compound & space group & method & result & experiment \\
\hline
Sr$_2$AgAu$_6$Si (strontium silver gold silicide) & C2/m, no. 12 & r2SCAN & unscreened Drude plasma frequency ħω_p 4.04 eV; minimum unscreened ħω_p over polarizations 3.12 eV; Q$_{LSP}$ (−ε′/ε″) at 633 nm 0.66; solar absorptance at zero transmittance 35 %; visible light transmittance of a 10 nm film 34 %; bandwidth of hyperbolic dispersion 0.00 eV & - \\
PdPtBr$_6$ (palladium platinum bromide) & P-31m, no. 162 & r2SCAN+rVV10 & computed electronic band gap 0.92 eV & - \\
LaNi$_4$Ga$_8$ intermetallic & I4/mmm, no. 139 & r2SCAN & abs(C$_Q$) for Ni 10.1 MHz; highest pure quadrupole resonance frequency of nickel 5.03 MHz & - \\
NaTlCaO$_3$ (sodium thallium calcium oxide) & P2$_1$/m, no. 11 & r2SCAN & computed smallest direct gap including spin–orbit coupling (SOC) 1.55 eV & - \\
Li2CrP2O7 & P21 & r2SCAN+U & spin splitting between the valence band edges 2.62 eV; spin splitting between the conduction band edges 0.75 eV & - \\
La$_3$Ru intermetallic & Pnma, no. 62 & r2SCAN & R at λ = 450 nm 56 %; R at λ = 550 nm 58 %; R at λ = 633 nm 58 %; R at λ = 650 nm 59 % & - \\
SnGe$_2$Se$_3$ & P3m1, no. 156 & r2SCAN+rVV10 shifted to the HSE06 gap & computed onset–gap separation (E$_{onset}$ − E$_{gap}$) 0.01 eV; photon energy at which the direct absorption coefficient reaches 10 μm⁻¹ 1.07 eV; α$_{direct}$ at λ = 589 nm 59 per μm; ideal solar cell efficiency for a 0.5 μm thick absorber with direct absorption only 13.7 % & - \\
Sr2ScTeO6 & R-3, no. 148 & r2SCAN & V$_{zz}$ at the Sr nucleus 4.49 ×10²¹ V/m²; η$_Q$(Sr) 0.00; abs(C$_Q$) for Sr 33.1 MHz; highest pure quadrupole resonance frequency of strontium 5.52 MHz; V$_{zz}$ at the Sc nucleus 0.85 ×10²¹ V/m²; η$_Q$(Sc) 0.00 & - \\
SrIrAl$_4$Si$_2$ (strontium iridium aluminum silicide) & P4/mmm, no. 123 & r2SCAN & bulk elastic modulus 99 GPa & - \\
Zr$_3$Co$_6$Ga$_2$ intermetallic & Im-3m, no. 229 & r2SCAN & bare plasma frequency ω$_{pl}$ 2.03 eV; RMS Fermi velocity 1.59 ×10⁵ m/s; resistivity–mean free path product (ρλ) 25.0 ×10⁻¹⁶ Ω m²; current spin polarisation P 77 % & - \\
La$_3$NiGe$_3$ (lanthanum nickel germanide) & C2/m, no. 12 & r2SCAN & bulk elastic modulus 68 GPa & - \\
RbSO4F & P-1, no. 2 & r2SCAN & stiffness coefficient c$_{24}$ 2.3 GPa; stiffness coefficient c$_{25}$ 3.3 GPa; stiffness coefficient c$_{26}$ 3.6 GPa; stiffness coefficient c$_{34}$ 0.8 GPa; stiffness coefficient c$_{35}$ 3.4 GPa; stiffness coefficient c$_{36}$ 0.0 GPa & - \\
Ta3W2Cr & Cmmm & r2SCAN & volume 16.3 A^3/atom & - \\
VMoO$_5$ (vanadium molybdenum oxide) & Cm, no. 8 & HSE06 & size of the largest magnetic moment inside any vanadium atomic sphere 0.38 μ_B; size of the largest magnetic moment inside any molybdenum atomic sphere 0.27 μ_B; size of the largest magnetic moment inside any oxygen atomic sphere 0.14 μ_B & VMoO5 (P4/n): ordered moment 0.41 μB (for V, 2 K, neutron powder diffraction) \\
RbLaTiSe$_4$ (rubidium lanthanum titanium selenide) & P2$_1$/m, no. 11 & r2SCAN+rVV10 & volume 30.9 A^3/atom & - \\
Cu2TiIn & P63/mmc & r2SCAN & bare plasma frequency ω$_{pl}$ 3.02 eV; RMS Fermi velocity 3.65 ×10⁵ m/s; resistivity–mean free path product (ρλ) 20.4 ×10⁻¹⁶ Ω m²; minimum plasma frequency 2.74 eV; highest plasma frequency ω$_p$ in any direction 3.52 eV; product of bulk resistivity and mean free path (ρ$_{0λ}$) along the optimal axis 14.4 ×10⁻¹⁶ Ω m² & - \\